Crystal  Symmetry  Theory  Result  measured
K4Bi2O5  P-1  r2SCAN+rVV10  formation energy -1.55 eV per atom  -
HgCd4Te5  I-4  HSE06  theoretical least direct gap 1.24 eV  HgCd4Te5 (alloy, F-43m): band gap = 1.05 eV (300 K, optical transmission)
SrAu2GeSe4  C2221  r2SCAN+rVV10  shear modulus 12 GPa; Young's modulus 32 GPa  -
Nb$_8$In$_7$CuF$_{48}$  R$\bar{3}$, no. 148  r2SCAN  density 3.46 g/cm³; energy above competing phases 39 meV/atom; cohesive energy 4.74 eV/atom  -